At the DFT-PBE level, CoNbZrLi (space group #25) shows a mean atomic volume of 16 Å3/atom.
At the DFT (LDA) level, Al$_{3}$PAs$_{2}$ (space group #44) (uniaxial [010] strain of -2%) shows a mean atomic volume of 21 Å3/atom.
According to DFT-PBEsol, IrNiCu4Ga4 (space group P4mm) (-0.75% uniaxial strain along [001]) has a mean atomic volume of 13 Å3/atom.
According to MACE-MPA-0 (machine-learned potential), NiNb$_{3}$Si$_{4}$ (space group #6) has a mean atomic volume of 15 Å3/atom.
At the PET-OMAD-S (machine-learned potential) level, ordered In$_{0.75}$Ga$_{0.25}$P (space group #47) (P = 1.5 GPa) shows a mean atomic volume of 19 Å3/atom.
At the SevenNet-0 (machine-learned potential) level, NiCo$_{2}$Si$_{6}$ (space group #164) (P = 12 GPa) shows a mean atomic volume of 12 Å3/atom.
According to rVV10, Al$_{4}$In$_{2}$N$_{3}$Sb$_{3}$ (space group #156) (P = 6 GPa) has a mean atomic volume of 18 Å3/atom.
According to DFT-PBEsol, Hg4Sb (space group R-3m) (at 1.5 GPa) has a mean atomic volume of 23 Å3/atom.
According to DFT-PBEsol, rock salt caesium chloride (space group #225) (P = 1.5 GPa) has a mean atomic volume of 38 Å3/atom. Measurements on CsCl (Fm-3m) at ambient pressure find a volume of 43.24 Å³/atom (diffraction).
At the DFT-PBE level, Ca4PSbO (space group I4mm) (-0.8% biaxial strain in the (001) plane) shows a mean atomic volume of 24 Å3/atom.
According to DFT-PBEsol, Li$_{3}$SbO$_{3}$ (space group #217) has a mean atomic volume of 11 Å3/atom.
At the WC level, barium fluorogermanate (space group #166) shows a mean atomic volume of 14 Å3/atom. Experiment gives BaGeF6 (R-3m) a volume of 13.63 Å³/atom (diffraction).
According to PBE+D3(BJ), PtNbSe$_{4}$ (space group #10) (P = 1 GPa) has a mean atomic volume of 21 Å3/atom.
According to DFT-PBEsol, Nb$_{3}$CrS$_{6}$ (space group #182) (under biaxial strain of +1% in the (10$\bar{1}$0) plane) has a mean atomic volume of 17 Å3/atom.
According to DFT-PBEsol, ThGe2 (space group I41/amd) (-1.5% biaxial strain in the (001) plane) has a mean atomic volume of 22 Å3/atom.
At the DFT-PBEsol level, In3AlP4 (space group R3m) shows a mean atomic volume of 24 Å3/atom.
At the DFT-PBE level, ordered W$_{0.75}$Mo$_{0.25}$N (space group #25) (under biaxial strain of -0.8% in the (100) plane) shows a mean atomic volume of 10 Å3/atom.
According to DFT (LDA), zinc blende gallium bismide (P = 2 GPa) has a mean atomic volume of 30 Å3/atom.
At the DFT-PBE level, CrTiN$_{2}$ (space group #123) shows a mean atomic volume of 9 Å3/atom.
According to DFT-PBE, zinc blende Sn$_{0.5}$Ge$_{0.5}$ has a mean atomic volume of 31 Å3/atom.
At the SevenNet-l3i5 (machine-learned potential) level, Ni$_{2}$IrSi$_{6}$ (space group #139) shows a mean atomic volume of 14 Å3/atom.
According to DFT-PBEsol, ordered AlP$_{0.5}$Sb$_{0.5}$ (space group #160) has a mean atomic volume of 25 Å3/atom.
According to DFT-r2SCAN, Pb$_{4}$HgPd (space group #97) has a mean atomic volume of 26 Å3/atom.
According to WC, Pb$_{3}$S$_{2}$Se (space group #164) (under biaxial strain of -3% in the (0001) plane) has a mean atomic volume of 26 Å3/atom.
According to PET-OMat-S (machine-learned potential), La$_{3}$BaAs$_{3}$S (space group #187) has a mean atomic volume of 35 Å3/atom.
At the r²SCAN+rVV10 level, SnPbO$_{2}$ (space group #99) shows a mean atomic volume of 18 Å3/atom.
According to PBE+U, MnKP$_{3}$O$_{9}$ (space group #188) has a mean atomic volume of 15 Å3/atom.
At the revPBE level, wurtzite aluminium antimonide shows a mean atomic volume of 31 Å3/atom. Measurements on AlSb (F-43m) find a volume of 28.86 Å³/atom (diffraction).
According to DFT-PBE, NiMgO$_{2}$ (space group #12) (remark: doubtful) has a mean atomic volume of 9 Å3/atom.
At the vdW-DF-C09 level, B2 MgAg (space group Pm-3m) shows a mean atomic volume of 18 Å3/atom. Measurements on it find a volume of 18.00 Å³/atom (diffraction).
At the WC level, ordered AlAs$_{0.5}$Sb$_{0.5}$ (space group #160) shows a mean atomic volume of 26 Å3/atom.
At the MACE-MPA-0 (machine-learned potential) level, LiKBrI (space group #160) (P = 1.5 GPa) shows a mean atomic volume of 30 Å3/atom.